Computed values

With DFT-PBEsol, we obtain for NiCu4 (P42/m, #84) (pressurized to 4 GPa) a mean atomic volume of 10.9 Å³/atom.
Calculations on fcc Pt with DFT-PBEsol yield a mean atomic volume of 15.0 Å³/atom. In the lab, it shows a volume of 15.08 Å³/atom (diffraction).
With rev-vdW-DF2, we obtain for CS2 (Cmce, #64) (pressurized to 1 GPa) a mean atomic volume of 22.6 Å³/atom.
With DFT-r2SCAN, we obtain for RuAlO4 (P21/c, #14) a mean atomic volume of 9.9 Å³/atom.